{"compound": "In3GaSbAs3", "space_group": "Pmm2", "method": "DFT (PBEsol)", "remark": "without LO-TO splitting", "highest phonon wavenumber at q = 0 (without LO–TO splitting) [cm-1]": 229}
{"compound": "Zn4SSe2Te", "space_group": "Pmm2", "system": "+2% uniaxial strain along [100], other dimensions held", "method": "Stillinger-Weber (force field)", "ΔE vs. the undeformed cell [meV/atom]": 3.981, "applied uniaxial stress (σ > 0 for tension) [GPa]": 2.657}
{"compound": "InTe", "space_group": "R3m", "method": "r2SCAN+D3(BJ)", "formation energy from the elements [eV per atom]": -0.45, "experiment": "InTe (I4/mcm): formation enthalpy = -71.2 kJ/mol, or -0.369 eV/atom (298.15 K, direct synthesis in a calorimetric bomb)"}
{"compound": "cubic AgRb₂SbCl₆", "system": "-2.4% equibiaxial strain in (111)", "method": "PBE0@PBE", "calculated band gap [eV]": 2.85}
{"compound": "ordered Mg₀.₆Zn₀.₄O", "space_group": "Immm", "method": "MACE-MPA-0 (machine-learned potential)", "volume [Å^3/atom]": 9.9}
{"compound": "In2PAs", "space_group": "P-4m2", "system": "+2% biaxial strain in the (001) plane", "method": "GFN1-xTB (tight binding)", "ΔE vs. the undeformed cell [meV/atom]": 3.894, "half-trace of the in-plane stress tensor (compression negative) [GPa]": 1.143}
{"compound": "TaYBr₇Cl", "space_group": "P1", "system": "+2.4% equibiaxial strain in (100)", "method": "PBE+D3(BJ)", "longest Cl–X distance (X = first-shell neighbor) [Å]": 2.402, "ε⊥ (normal to the (100) plane) [%]": -1.492}
{"compound": "Sr2TiSnO6", "space_group": "P4/mmm", "method": "DFT (PBEsol)", "unit-cell parameter a [Å]": 3.989, "c-axis lattice parameter [Å]": 7.943, "ρ_calc [g/cm3]": 5.752, "average distance from each atom to its closest neighbor [Å]": 2.123, "shortest center-to-vertex distance in the Sn coordination polyhedron [Å]": 1.994, "longest Sn–X distance (X = first-shell neighbor) [Å]": 2.057}
{"compound": "Ni₆PtFe", "space_group": "Pmm2", "system": "+1% equibiaxial strain in (001)", "method": "EAM (force field)", "volume [Å^3/atom]": 11.2}
{"compound": "CdGa2GeN4", "space_group": "I-4", "system": "+1.5% biaxial strain in the (001) plane, other dimensions held", "method": "DFT (PBEsol)", "hole effective mass (harmonic mean over directions) [mₑ]": 0.264, "ΔE vs. the undeformed cell [meV/atom]": 6.075, "half-trace of the in-plane stress tensor (compression negative) [GPa]": 5.337}
{"compound": "FeMgO₂", "space_group": "R-3m", "system": "(0001) in-plane biaxial strain of +1.6%, no out-of-plane cell relaxation", "method": "DFT (PBE)", "net spin moment [μB/atom]": 1.00}
{"compound": "FeSe", "space_group": "P4/nmm", "method": "rev-vdW-DF2", "remark": "doubtful", "density of states within about 0.2 eV of the Fermi energy [states/eV per atom]": 0.752, "avg. Fermi velocity vF [10⁵ m/s]": 2.487, "direction-averaged Drude plasma frequency [eV]": 2.806, "Drude plasma frequency for light polarized in the basal plane [eV]": 3.394, "Drude plasma frequency for light polarized along c [eV]": 0.759, "(ρλ)_avg over directions [10⁻¹⁶ Ω m²]": 17.66, "experiment": "FeSe (P4/nmm): plasma energy = 1.36 eV (roughly, in the basal plane, from two Drude terms together, at 8 and 300 K, by infrared and optical reflectance, on a film), plasma energy = 1.36 eV (film, in the basal plane, 300 K, infrared conductivity)"}